| crystal | space group | observed | method | volume [Å³ per atom] |
|---|---|---|---|---|
| cesium manganese bromide (CsMnBr3) | R-3m | CsMnBr3 (P63/mmc): volume = 32.76 Å³/atom (diffraction) | r2SCAN+U+rVV10 | 32 |
| Au5Ba2Si2 | P4/mmm | - | r²SCAN | 26 |